Simulation summary

| Formula | Space group | Case | Method | Remark | Result | experiment |
|---|---|---|---|---|---|---|
| orthorhombic CoNiGe<sub>2</sub> | Pmn2<sub>1</sub> | -1% biaxial strain parallel to (001) | PBE | - | DOS within ~0.2 eV of E<sub>F</sub> 0.400 states/eV per atom; strain energy 2.121 meV atom⁻¹; half-trace of the in-plane stress tensor (compression negative) -2.431 GPa | - |
| tetragonal LaYAl<sub>2</sub>O<sub>6</sub> | I-42m | under an applied pressure of 16 GPa | PBEsol | - | theoretical minimum vertical band gap 3.621 eV | - |
| orthorhombic RuCoNi<sub>2</sub>Al<sub>4</sub> | Pmmm | - | PBEsol | - | formation energy per atom -0.65 eV/atom | - |
| LiIr6P4 | P-6m2 | - | PBE | without LO-TO splitting | highest phonon wavenumber at q = 0 (without LO–TO splitting) 468 cm^-1 | - |
| orthorhombic InGaPSb | Pmm2 | - | PBE+D2 | doubtful: it includes the strain energy of another functional's geometry | formation energy per atom -0.02 eV/atom | - |
| monoclinic ScGaO<sub>3</sub> | C2/m | +2.4% biaxial strain parallel to (010) | PET-OMat-S (machine-learned potential) | - | average volume per atom 12.6 Å³/atom | - |
| tetragonal Li<sub>2</sub>InCl<sub>5</sub> | I4/m | - | SevenNet-l3i5 (machine-learned potential) | - | lowest optical-branch frequency at the BZ center (negative for an imaginary mode) -88.50 cm^-1 | - |
| monoclinic Ti<sub>8</sub>Si<sub>5</sub>Ge<sub>3</sub> | Pm | +2% biaxial strain parallel to (001) | PBEsol | - | cell parameter a 8.553 Å; unit-cell edge length b 3.680 Å; unit cell dimension c 8.505 Å; crystal density 5.216 g/cm³; average nearest-neighbour interatomic distance 2.628 Å; shortest center-to-vertex distance in the Si coordination polyhedron 2.610 Å | - |
| ZnTe | F-43m | - | SevenNet-0 (machine-learned potential) | - | average volume per atom 29.6 Å³/atom | volume 28.08 Å³/atom (diffraction) |
| ordered Ba0.5Sr0.5HfO3 | Imm2, #44 | - | BLYP | - | theoretical minimum vertical band gap 3.839 eV | - |
| orthorhombic KYGa<sub>2</sub>Sb<sub>2</sub> | Pmm2 | - | PBE | - | cell parameter a 4.153 Å; unit-cell edge length b 4.292 Å; unit cell dimension c 9.965 Å; crystal density 4.777 g/cm³; average nearest-neighbour interatomic distance 2.909 Å; shortest center-to-vertex distance in the Ga coordination polyhedron 2.599 Å | - |
| Ba2PbSnO6 | Fm-3m | - | RPBE | - | formation energy per atom -1.76 eV/atom | - |
| cubic Sr<sub>2</sub>HfSnO<sub>6</sub> | Fm-3m | - | r²SCAN | - | average volume per atom 13.6 Å³/atom | - |
| β-Zr | Im-3m | - | rSCAN | - | DOS within ~0.2 eV of E<sub>F</sub> 1.751 states/eV per atom; ⟨v<sub>F</sub>⟩ 4.127 10⁵ m/s | - |
| rhombohedral GaAl<sub>4</sub>As<sub>5</sub> | R3m | - | PET-MAD-S 1.6 (machine-learned potential) | - | average volume per atom 22.9 Å³/atom | - |
| hexagonal Ga<sub>2</sub>SeS | P-6m2 | - | PET-OMat-S+D3(BJ) (machine-learned potential) | - | formation energy per atom -0.63 eV/atom | - |
| monoclinic HfTi<sub>3</sub>O<sub>8</sub> | P2 | - | MACE-MPA-0 (machine-learned potential) | - | average volume per atom 11.0 Å³/atom | - |
| CsCl-type nickel monoaluminide | - | under biaxial strain of +1.6% in the (111) plane, other dimensions fixed | PBEsol | - | DOS within ~0.2 eV of E<sub>F</sub> 0.423 states/eV per atom; ⟨v<sub>F</sub>⟩ 7.268 10⁵ m/s; strain energy 7.514 meV atom⁻¹; half-trace of the in-plane stress tensor (compression negative) 6.341 GPa | - |
| ZrPtS2Se2 | - | sheet, +1.6% biaxial strain in its plane | r²SCAN | doubtful | IP 6.27 eV | - |
| monoclinic Na<sub>2</sub>H<sub>2</sub>OS | Pm | - | LDA+U | - | theoretical band gap 2.57 eV | - |
| anatase hafnia | I4<sub>1</sub>/amd | - | HSE06 | - | theoretical band gap 6.05 eV | HfO2 (amorphous): band gap 5.7 eV (electron energy loss spectroscopy) |
| trigonal Ge<sub>3</sub>Si | P3m1 | under biaxial strain of +1.5% in the (0001) plane, other dimensions fixed | r²SCAN | - | lowest optical-branch frequency at the BZ center (negative for an imaginary mode) 57.12 cm^-1 | - |
| PbO | - | sheet, +6% uniaxial strain in its plane, at right angles to a shortest lattice vector | MACE-MPA-0 (machine-learned potential) | - | strain energy 1.599 meV atom⁻¹; uniaxial stress (tension positive) 0.298 N/m | - |
| CsCl-type ruthenium monosilicide | Pm-3m | +3% biaxial strain parallel to (110) | PBEsol | - | strain energy 27.56 meV atom⁻¹; half-trace of the in-plane stress tensor (compression negative) 11.45 GPa | - |
| tetragonal CrN (chromium nitride) | I4/mmm | - | r²SCAN | - | Debye temperature from elastic constants 891.1 K | - |
| AlH3 | R-3c | +2% uniaxial strain along [0001] | r²SCAN | - | effective mass of electrons 0.33 m_0 | - |
| 1T-PtS2 | P-3m1 | -3.6% biaxial strain in the (0001) plane | GFN1-xTB (tight binding) | - | strain energy 0.454 meV atom⁻¹; half-trace of the in-plane stress tensor (compression negative) 0.523 GPa | - |
| zinc-blende ZnS | F-43m | -1% uniaxial strain along [110] | WC | - | average volume per atom 19.5 Å³/atom | unstrained ZnS (F-43m): volume 19.78 Å³/atom (diffraction) |
| SrFeCO2 | P4/mmm | - | rev-vdW-DF2 | - | average volume per atom 11.7 Å³/atom | - |
| tetragonal PbSrTi<sub>2</sub>O<sub>6</sub> | P4mm | at the lattice parameters of BaSrTi<sub>2</sub>O<sub>6</sub> | PBE | without LO-TO splitting | highest phonon wavenumber at q = 0 (without LO–TO splitting) 778 cm^-1 | - |
| orthorhombic SrTiO<sub>3</sub> (STO) | Imma | -2.4% biaxial strain parallel to (001) | r2SCAN+rVV10 | doubtful | reciprocal of the direction-averaged inverse hole effective mass 1.522 m_0 | - |
| nickeline (nickel arsenide) | P6<sub>3</sub>/mmc | under an applied pressure of 10 GPa | PBE | without LO-TO splitting | highest phonon wavenumber at q = 0 (without LO–TO splitting) 314 cm^-1 | - |